DFT results

Formula  Space group  Case  lab value  Functional  Remark  Result
AuCuSn2  Pmma, No. 51  -1.5% uniaxial strain along [010]  -  PBE  -  calculated band gap 0.00 eV
WVO4  Cmmm, No. 65  +2% biaxial strain in the (001) plane  -  LDA  -  volume 10.2 Å³/atom
AlAg  P4/mmm, No. 123  -  AlAg (R-3m): volume 17.18 Å³/atom (diffraction)  r2SCAN  -  volume 16.5 Å³/atom
B2NSb  P-3m1, No. 164  -  -  rev-vdW-DF2  -  density of states within about 0.2 eV of the Fermi level 0.277 states/eV per atom; mean Fermi velocity 10.00 10⁵ m/s
NbTeSe  -  isolated sheet  -  PET-OMat-S (machine-learned potential)  -  mean in-plane Young's modulus of the sheet 59.71 N/m
orthorhombic MgSiN2  Pna21, No. 33  -  -  PET-OMat-S (machine-learned potential)  -  volume 10.9 Å³/atom
CaGeCO  R3m, No. 160  -  -  PBE  doubtful: it includes the strain energy of another functional's geometry  formation energy 0.05 eV/atom
SnSi3C4  P3m1  +2.25% biaxial strain in the (0001) plane  -  PBE  -  static dielectric constant 11.7
KBiTi2O6  Pmm2, No. 25  at 7.5 GPa  -  PBEsol  -  volume 11.6 Å³/atom
zinc blende MgS  -  +1.5% uniaxial strain along [111], other dimensions held  unstrained MgS (Fm-3m): highest zone-centre phonon 240 cm⁻¹ (infrared spectroscopy)  r2SCAN  without LO-TO splitting  highest zone-center phonon 329 cm-1
BaCdNi4O8  Imm2, No. 44  -  -  PBE+U  -  magnetic moment 0.00 μB/atom
Pb2ZrTiO6  Fm-3m, No. 225  -  -  PBE+U  -  volume 13.6 Å³/atom
WGeSi  I4mm  +0.75% biaxial strain in the (100) plane  -  PBE+SOC  -  density of states within about 0.2 eV of the Fermi level 0.176 states/eV per atom; mean Fermi velocity 4.622 10⁵ m/s
TaVW2  P2/m  -  -  PBE  -  density 15.62 g/cm³; mean distance to the nearest neighbour 2.713 Å; lattice constant a 5.261 Å; lattice constant b 4.472 Å; lattice constant c 5.498 Å; β of the conventional cell 99.68 °
Li2BiNbO6  R3, No. 146  -1% biaxial strain in the (0001) plane  -  PBEsol  -  electron effective mass 0.75 m_e
ordered Ag2Sb0.5As0.5  P4mm, No. 99  -3% uniaxial strain along [100]  -  PBE  -  density of states within about 0.2 eV of the Fermi level 0.416 states/eV per atom; energy relative to the unstrained cell 1.598 meV/atom; uniaxial stress, positive in tension -0.887 GPa